LAK predicts that Al3 Li1 N4 Sr1 (#2) has a calculated band gap of 3.64 eV. Experiment gives it an optical gap of 4.7 eV.
optB88-vdW predicts that Ag5SbS4 (Cmc21) has a volume of 21.4 Å³ per atom. Experimentally, Ag5SbS4 (Cmc21) has a volume of 20.87 Å³/atom (diffraction).
DFT (PBEsol) predicts that Li1 Mg1 O4 V1 (#63) has a volume of 10.7 Å³ per atom. As measured, Li1 Mg1 O4 V1 (Cmcm) has a volume of 10.80 Å³/atom (293 K, diffraction).
BLYP gives mcconnellite (CuCrO2) (remark: without LO-TO splitting) a highest zone-center phonon of 634 cm⁻¹. In experiments on it, the highest zone-centre phonon is 703 cm⁻¹ (3-layer polytype, powder, Raman).
HSE06 hybrid DFT gives Cs2 Ge3 Mg1 Se8 (#19) a volume of 34.3 Å³ per atom. In the lab, it shows a volume of 30.95 Å³/atom (293 K, diffraction).
PBE0 predicts that wulfenite (PbMoO4) (#88) (remark: of the electrons alone, at long wavelengths) has a refractive index of 2.12 and a birefringence of 0.0708. Experiment gives it a refractive index of 2.26 (at 633 nm) and a size of the birefringence of 0.12 (wulfenite, single crystal, at 589 nm).
vdW-DF3-opt2 gives 1T-SnS2 a lattice constant a of 3.683 Å and a lattice constant c of 5.830 Å. In experiments on it, a = 3.646, c = 5.893 Å (trigonal layered, single crystal, single-crystal XRD).
r2SCAN meta-GGA gives CaF2 (Fm-3m) a volume of 13.4 Å³ per atom. Experiment gives it a volume of 13.59 Å³/atom (diffraction).
r2SCAN meta-GGA predicts that Ba3 Cr2 O8 (#166) has a formation energy of -2.73 eV per atom.
r2SCAN+D3 predicts that 413 MAX phase AlTi4N3 has an elastic constant C33 of 408 GPa, an elastic constant C44 of 178 GPa and an elastic constant C66 of 170 GPa.
PBE0 gives Rb2In2(Te4O10)(TeO3)2 (P-1) (on the r2SCAN structure) a calculated band gap of 5.05 eV.
r2SCAN+D3 predicts that As1 Se2 Tl1 (#14) has a calculated least direct gap of 1.20 eV.
HSE06+D3 gives Cl2 Cr1 (#58) (remark: D3 may have made this false) a volume of 21.8 Å³ per atom. When it is measured, the volume is 22.88 Å³/atom (diffraction).
HSE06 hybrid DFT predicts that Cu3 K3 S7 Th2 (#63) has a volume of 24.0 Å³ per atom. Measurements on Cu3 K3 S7 Th2 (Pbcn) find a volume of 23.32 Å³/atom (273 K, diffraction).
vdW-DF-cx gives rock-salt LiBr (Fm-3m) a lattice constant a of 5.449 Å. In experiments on it, a = 5.501 Å (300 K).
HSEsol predicts that Ag1 Bi1 P2 S6 (#2) has a formation energy of -0.33 eV per atom.
rVV10 gives columbite-type NiNb2O6 a calculated least direct gap of 1.48 eV. Experimentally, it has a band gap of 2.2 eV (columbite-type orthorhombic).
r2SCAN meta-GGA gives Tl3TaS4 (I-43m) a volume of 29.1 Å³ per atom. As measured, it has a volume of 28.20 Å³/atom (diffraction).
PET-OMAD, harmonic, on a structure that the potential relaxed and DFT didn't predicts that S3 Sn1 Zr1 (#62) (remark: without LO-TO splitting) has a highest zone-center phonon of 329 cm⁻¹. In experiments on it, the highest zone-centre phonon is 331.5 cm⁻¹ (single crystal, 5 K, Raman).
BLYP predicts that CTGS (Ca3Ga3TaSi2O14) has a formation energy of -2.74 eV per atom.
B3LYP gives monoclinic ZrO2 a calculated band gap of 5.61 eV. Experimentally, it has a band gap of 5.83 eV (monoclinic, direct).
BLYP gives Cu (#225) a longitudinal speed of sound of 4.45 km/s, a transverse speed of sound of 2.10 km/s and a Debye temperature of 299 K. Experiment gives it a longitudinal speed of sound of 4.76 km/s (293 K, ultrasonic), a transverse speed of sound of 2325 m/s (293 K) and a Debye temperature of 315 K (fcc).
LAK gives cotunnite (PbCl2) (#62) a lattice constant a of 7.792 Å, a lattice constant b of 4.616 Å and a lattice constant c of 9.263 Å. Experiment gives it a = 7.605 Å (compiled crystal data, on the paper's own axes).
revPBE gives alpha-WCl6 (remark: it relaxed far from the starting structure) a volume of 55.7 Å³ per atom. Experimentally, WCl6 (R-3) has a volume of 25.50 Å³/atom (diffraction).
SCAN predicts that D023 HfAl3 (I4/mmm) has a lattice constant a of 3.961 Å and a lattice constant c of 17.008 Å. Experimentally, it has a = 3.989, c = 17.156 Å (ZrAl3 type).
rVV10 gives F3 Sb1 (#40) a formation energy of -2.43 eV per atom. Measurements on it find a formation enthalpy of -216.6 kcal/mol (298 K).
optB86b-vdW gives B1 Be4 (#129) an elastic constant C33 of 303 GPa, an elastic constant C44 of 173 GPa and an elastic constant C66 of 106 GPa.
PBE+D3 predicts that C2 Co1 Lu1 (#38) has a longitudinal speed of sound of 5.86 km/s, a transverse speed of sound of 3.35 km/s and a Debye temperature of 491 K. Experimentally, C2 Co1 Lu1 (Amm2) has a Debye temperature of 444 K (orthorhombic CeNiC2-type, calorimetric, low temperature specific heat).
DFT (PBEsol) predicts that O1 Se1 Th1 (#129) has a formation energy of -2.97 eV per atom.
rVV10 predicts that Br5 Rb1 Sn2 (#140) has a formation energy of -1.09 eV per atom.
r2SCAN+rVV10 gives CdI2-type NiTe2 a formation energy of -0.24 eV per atom. In the lab, it shows a formation enthalpy of -21 kcal/mol (298 K).
r2SCAN+rVV10 predicts that KV4O10 (Cmcm) (remark: the same as without the splitting, since it is a metal in r²SCAN+rVV10) has a highest phonon at Γ with LO-TO splitting of 1081 cm⁻¹.